When tetragonal Ba5Ni2Bi (I4/mcm) is calculated with r²SCAN, the bulk modulus is 21 GPa.
When ZnPt2Ru3O12 (Cmmm) (double counting: following, kelvin: 600, wavelength: 633) is calculated with r²SCAN+DMFT at 600 K with no U on the anions, paramagnetic, from the conductivity under 0.5 eV, the effective plasma frequency ωp from the DMFT optical spectral weight below 0.5 eV is 2.79 eV.
When cubic MgAl26As26Te (F-43m) is calculated with r²SCANh, the enthalpy of formation is -0.6 eV/atom.
We ran r²SCAN on Sc5Hf2B13 (Pm) and found that its bulk modulus is 189 GPa.
When monoclinic RbMoS2 (P21/m) is calculated with r²SCANh, the calculated minimum vertical gap between the valence and conduction bands is 1.66 eV, the calculated energy gap including spin-orbit interaction is 1.65 eV, the theoretical density is 4.46 g/cm3 and the decomposition energy (negative if stable) is 78 meV/atom.
We ran r²SCAN on the (0001) surface plane of trigonal Ba13Au14Bi14 (P-3) and found that its WF is 1.9 eV.
When monoclinic Gd2MgNiO6 (P21/c) is calculated with r²SCAN, the magnetic moment per atom is 0.0 μB per atom.
We ran r²SCAN on the (100) surface plane of tetragonal Li2CaAl2O2N2 (P42/m) (remark: may be polar) and found that its surface formation energy is 1.9 J/m2.
When triclinic Ni3IrAs4Se4 (P1) is calculated with r²SCAN, the theoretical density is 7.93 g/cm3, the decomposition energy (negative if stable) is 21 meV/atom, the E_coh is 3.93 eV/atom and the density of states at the Fermi level is 0.33 per eV per atom.
We ran r²SCAN on the (110) surface plane of A15 Nb3Pt (Pm-3n) and found that its WF is 4.0 eV.
When orthorhombic KSi3As2P (Pbam) is calculated with HSE, the calculated E_gap is 2.2 eV.
When Hg2Zn2Sn3GeP8 (P-4) is calculated with r²SCAN+rVV10, the bulk modulus is 75 GPa.
We ran HSE06, as a correction to r²SCAN on the (20-1) surface of Cs2RbPb4CuF12 (C2/m) (remark: about 0.4 eV less on a face of like energy; a learned potential puts a cut that couldn't be used 0.18 J/m² lower) and found that its ionisation energy calculated with HSE06 is 5.56 eV and its HSE06 electron affinity is 1.63 eV.
When trigonal BiRuO3(SeO4) (P-3) is calculated with r²SCAN+rVV10, the largest local moment is 1.32 μB, the saturation magnetisation μ_0M_s is 0.00 T and the magnetic energy difference ΔE = E_other − EFM (lowest-energy other order) is -258 meV per magnetic atom.
We ran HSE on cubic MgBeF4 (Ia-3d) and found that its calculated minimum vertical gap between the valence and conduction bands is 9.70 eV.
When the (11-20) surface plane of trigonal Ca26ThC27Se9 (P3m1) is calculated with r²SCAN, the surface formation energy is 0.9 J/m2.
We ran r²SCAN+rVV10 on rhombohedral Cs2Li6HfTe6 (R-3) and found that its enthalpy of formation is -1.1 eV/atom.
When trigonal Cs2Ni33Ge15 (P-3m1) is calculated with r²SCAN+rVV10, the theoretical density is 7.45 g/cm3, the decomposition energy (negative if stable) is 37 meV/atom, the E_coh is 4.73 eV/atom and the density of states at the Fermi level is 0.55 per eV per atom.
In experiments on LiInTe2 (I-42d), the density is 4.87 g/cm³ (tetragonal). When chalcopyrite LiInTe2 is calculated with r²SCAN+rVV10, the theoretical density is 4.77 g/cm3, the decomposition energy (negative if stable) is -33 meV/atom and the E_coh is 3.05 eV/atom.
We ran r²SCAN+rVV10 on AlB2-type YB2 (P6/mmm) and found that its shear elastic modulus is 160 GPa and its E-modulus is 365 GPa.
We ran DFT-LDA on rhombohedral Sc7WN9 (R3) and found that its volume per atom is 11 Å^3/atom.
When tetragonal NaSc5Ir4Ag2 (P4/mmm) is calculated with r²SCAN, the calculated E_gap is 0.0 eV.
We ran HSE on triclinic SnSbF7 (P-1) and found that its calculated E_gap is 4.6 eV.
We ran r²SCAN on orthorhombic Ti2BC (Pmma) and found that its enthalpy of formation is -0.9 eV/atom.
We ran the study of a defect (r²SCAN, against HSE06's band edges) on interstitial Cl in GaAl3O6 (R-3) and found that its ΔHf of the defect at EF = E_VBM + Eg/2 in its most favorable growth limit is 10.15 eV and its Cl_i formation energy (EF at midgap, elemental Cl reference) is 8.95 eV.
We ran r²SCAN on the (10-1) surface plane of triclinic La7BiAuTa7O32 (P1) (remark: may be polar) and found that its surface formation energy is 1.2 J/m2.
We ran r²SCAN+rVV10 on rhombohedral TlGaF6 (R-3) and found that its theoretical density is 6.29 g/cm3, its decomposition energy (negative if stable) is 26 meV/atom and its E_coh is 3.82 eV/atom.
In the lab, C6H5O3N (P21) shows a volume of 9.62 Å³/atom (200 K, diffraction). We ran r²SCAN+rVV10 on C6H5O3N (P21) and found that its volume per atom is 9 Å^3/atom.
When the (10-12) surface plane of Zr2TlC MAX phase is calculated with r²SCAN, the surface formation energy is 1.9 J/m2.
We ran r²SCAN on cubic Ir2FeGa (Fm-3m) and found that its magnetic moment per atom is 1.1 μB per atom.
Experiment gives SiO2 (P41212) a density of 2.26 g/cm³ (cristobalite, X-ray density, phase in fly ash sintered at 1200 C, X-ray diffraction) and a cohesive energy of 6.4 eV per atom (α-cristobalite). When alpha-cristobalite SiO2 (P41212) is calculated with r²SCAN+rVV10, the theoretical density is 2.47 g/cm3, the decomposition energy (negative if stable) is 16 meV/atom and the E_coh is 6.54 eV/atom.
When the (10-11) surface plane of rhombohedral Sr7Nb2O12 (R32) is calculated with r²SCAN, the surface formation energy is 1.0 J/m2.